Simulation summary

vacancy-ordered double perovskite Rb2ZrCl6 was studied in SevenNet-0 (machine-learned potential), where its mean atomic volume equals 31.6 Å^3/atom. As measured, it has a volume of 29.29 Å³/atom (diffraction).
Within HISS, the (10-10) surface of Pd2NiAu (space group No. 166) (thickness t = 4.8 Å) (remark: doubtful: it includes the strain energy of another functional's geometry) is found to have a surface energy σ of 1.52 J m-2.
Within r2SCAN+rVV10, a sheet of In2PbF4 (space group I4/mmm) (3 layers) is found to have an ionization potential (IP) of 4.73 eV.
Within HSE06, Ni2H (space group No. 164) (remark: doubtful: the cells may be in different spin or electronic states, so their differences needn't come from the stated change) is found to have an average DOS within approximately ±0.4 eV of the Fermi level of 0.365 states/eV per atom, a near-E_F spin polarization of -57.43 % and a maximum atom-resolved spin moment of 0.809 μB.